DFT results

- orthorhombic Ti₂Zn₂Al (Cmmm): DFT (r2SCAN) formation enthalpy -0.3 eV atom⁻¹
- trigonal CaYIO₆ (P3̄1c): DFT (r2SCAN) net magnetization 0.0 μ_B/atom
- PbMnO3 (C2/c): DFT (r2SCAN) average volume per atom 12 Å³ per atom
- rhombohedral Nb₃N₂ (R3̄c), (202̄5) slab: DFT (r2SCAN) E_surf 2.6 J/m^2
- trigonal TiTa₂C₃ (P3̄m1): DFT (r2SCAN) net magnetization 0.0 μ_B/atom
- rhombohedral CaMgTi₂O₆ (R3), sodium in an interstitial position (Naᵢ): the study of a defect (r2SCAN, against HSE06's band edges) ΔE_f of the defect at midgap under optimal growth conditions for its formation 0.51 eV, interstitial E_f at E_F = E_g/2 (elemental chemical potential) -0.17 eV
- monoclinic Ag₂HgGeSeS₃ (Cm), (010) slab: the study of adsorption in HSE06 (starting from r2SCAN+rVV10's structures) (remark: at this coverage) HSE06 adsorption energy of H 0.74 eV
- orthorhombic LiCaAs (Pnma): the study of doping limits (r2SCAN, against HSE06's band edges) upper limit of the Fermi level under n-type doping, measured down from the CBM -0.11 eV, p-type doping limit above the VBM -0.91 eV, minimum of the electron and hole doping limits -0.91 eV
- antiperovskite Mn3GaC (Pm-3m): optB86b-vdW (remark: the magnetic order is undecided) maximum local moment m_max 1.21 μB, magnetisation μ_0M 0.86 T, magnitude of the spin polarization at the Fermi level 41 %, lowest energy among non-FM spin configurations, referenced to FM 4 meV per magnetic atom [experimental value: ordered moment 1.8 μB (for Mn, neutron diffraction), saturation moment per atom 0.6622 μB (powder, in a saturating field, 4.2 K, high-field magnetisation)]
- orthorhombic Cs₂BeF₄ (Pnma), (001) slab: band alignment in G0W0 (on r2SCAN's bands) G0W0 ionization potential 9.75 eV, G0W0 electron affinity of the most stable surface -1.81 eV
- Pt2PdSi (Pnma): DFT (r2SCAN) net magnetization 0.0 μ_B/atom
- monoclinic Sc₅ZrC₄ (C2/m): DFT (r2SCAN) B_0 122 GPa
- tetragonal Mn₆AlSi (P4/mmm): DFT (r2SCAN) B_0 126 GPa
- kyanite (Al₂SiO₅) (P1̄), fluorine in an interstitial position (Fᵢ): r2SCAN, against HSE06's band edges donor energy level below the bottom of the conduction band 5.32 eV, acceptor level position above E_v 2.38 eV, deepest defect level measured from the nearest band edge 2.38 eV
- tetragonal Fe₅GaAl₂ (I4/mmm): DFT (r2SCAN) average volume per atom 12 Å³ per atom
- hexagonal Sr₃(BO₃)As (P6₃/mmc), (101̄2) slab: band alignment in G0W0 (on r2SCAN's bands) (remark: about 1.0 eV more on a face of like energy) ionisation potential of the most stable crystal face from one-shot GW 3.67 eV, depth of the G0W0 quasiparticle conduction band edge below the vacuum level 0.22 eV
- hexagonal Nb₄ZnGaC₂ (P6̄m2): DFT (r2SCAN) mass per unit volume 7.58 g/cm3, decomposition energy (negative if stable) 45 meV/atom, cohesive energy per atom 6.16 eV atom⁻¹, Fermi-level density of states 0.37 per eV per atom
- rhombohedral Mg₂P₂Se₆ (R3̄): HSE06+D3 formation enthalpy -0.7 eV atom⁻¹
- cubic TaGe (P2₁3): DFT (LDA) B_0 199 GPa
- ScB3O6 (Ibam): DFT (r2SCAN) shear modulus of elasticity 74 GPa, Young modulus 193 GPa
- chalcopyrite-type ZnGeP₂, pair: Ge Zn: PET-MAD scaled to r2SCAN, in a cluster expansion on structures that the potential relaxed and DFT didn't DFT-scaled disordering temperature from a machine-learning potential's cluster expansion 1930 K, temperature at which the structure becomes fully disordered in a machine-learning potential's cluster expansion, rescaled to DFT 1960 K, antisite concentration at 1000 K from a DFT-scaled cluster expansion of a machine-learned potential 0.0 %, ordering energy ΔE_ord (CE of a machine-learned interatomic potential, with scaling to DFT) 99 meV/atom
- orthorhombic CsTm₂Cu₃Se₅ (Cmcm): hybrid DFT (HSE06) (remark: 4f levels left out) computed E_gap 2.1 eV
- rhombohedral Fe₄Ni (R3̄m), (011̄2) slab: DFT (r2SCAN) E_surf 2.5 J/m^2
- InSbSe (Pnma): r2SCAN+rVV10 net magnetization 0.0 μ_B/atom